BiSbS2I2 (space group Pmc21), sheet, 1 layer by HSE06@PBE => calculated E_g^dir 2.568 eV
F4InNa(11-20) surface (space group R-3m), film 5.8 angstroms in thickness by HSE06@PBE => calculated energy band gap 6.7 eV
Hf3O8Ti (space group I-42m) by MACE-MPA-0 (machine-learned potential) => V/N 11 Å³ per atom
Zn2SeTe (space group R3m), neutral Se interstitial, under +0.5% of biaxial strain in the (0001) plane ({111} on the underlying cubic axes), 28-atom cell by HSEsol => calculated largest E_g near the Fermi energy 1.939 eV, calculated HOMO-LUMO gap 1.939 eV; vs lab value: undoped ZnSe0.5Te0.5 (alloy, F-43m): band gap 2.12 eV
γ-CMo, Nb on the Mo site (Nb_{Mo}), on 1 of 18 sublattice sites by PBEsol => unit cell dimension a 2.898 angstrom, cell length c 2.813 angstrom, doped-site bond distance d_avg, averaged over the 6 nearest neighbours 2.219 angstrom, atomic volume change ΔΩ/Ω_0 0.607 %
CuMg2 (space group Fddd) by r2SCAN => unit cell dimension a 5.203 angstrom, cell parameter along the b axis 8.949 angstrom, cell length c 18.21 angstrom, mass per unit volume 3.514 g/cm³, mean nearest-neighbour distance 2.659 angstrom, minimum nearest-neighbour distance 2.589 angstrom; vs lab value: a = 5.284, b = 9.07, c = 18.25 Å (diffraction, on the paper's own axes)
TiSnS2Se2 (space group P2/m) by PBE+D3(BJ) => unit cell dimension a 5.791 angstrom, cell parameter along the b axis 3.564 angstrom, cell length c 6.384 angstrom
Mo3Co3Sn2Si2 (space group Pm) by PET-OMat-S (machine-learned potential) => V/N 16 Å³ per atom
Cs3F2H (space group Immm), neutral Cs vacancy (V_{Cs}) (site 2 of 2), pure-element reservoirs, 30-atom supercell by MACE-MPA-0 (machine-learned potential) => formation energy 1.2 eV
L10 FeNi(101) surface (space group P4/mmm), film 12.3 angstroms in thickness by PBE => mean density of states in a window of roughly ±0.2 eV centred on E_F 0.817 states/eV per atom, spin polarisation near the Fermi level -59.00 %, largest local spin magnetic moment μ_spin 2.803 Bohr magnetons
zinc-blende OZn by MACE-MPA-0 (machine-learned potential) => V/N 12 Å³ per atom; vs lab value: OZn (P63mc): volume 11.80 Å³/atom (diffraction)
InNb2S4ScSe4 (space group Cm) by r2SCAN (remark: doubtful: it includes the strain energy of another functional's geometry) => formation enthalpy -1.1 eV/atom
CN2Ta2W (space group Amm2) by vdW-DF (remark: doubtful: it includes the strain energy of another functional's geometry) => formation enthalpy -0.9 eV/atom
As2CdO6(11-20) surface (space group P-31m), film 9.8 angstroms in thickness by PBEsol => ionization energy 7.7 eV
Sn3GeO8 (space group Pmmm), N substituting for O (site 3 of 4), 1 in 16 by r2SCAN+rVV10 => calculated largest E_g near the Fermi energy 1.554 eV, calculated HOMO-LUMO gap 1.554 eV
MoP (space group P-6m2), (11-20) surface, 6.4 Å film by PBE (remark: doubtful: it includes the strain energy of another functional's geometry) => γ_surf 2.3 J/m2